Computed values

NaSr2AsCl2 [P-6m2] by MACE-MPA-0 (machine-learned potential) => volume 30.4 Å³/atom
V [Im-3m] by PBEsol => volume 13.1 Å³/atom; vs observed: volume 13.72 Å³/atom (diffraction)
ordered Hf0.5Ti0.5Si [Pmn21] by SevenNet-0 (machine-learned potential) => volume 16.1 Å³/atom
Ti9V4Si [P63/mmc] by PBE => volume 16.3 Å³/atom
BiAs [R3m] by r²SCAN => volume 28.7 Å³/atom
MgZn2O3 [Imm2] by PET-MAD-S 1.6 (machine-learned potential) => volume 11.8 Å³/atom
MgRh2Al [Fm-3m] by PBEsol => volume 13.7 Å³/atom
PbSi3C4 [P3m1] by GFN1-xTB (tight binding) => volume 12.6 Å³/atom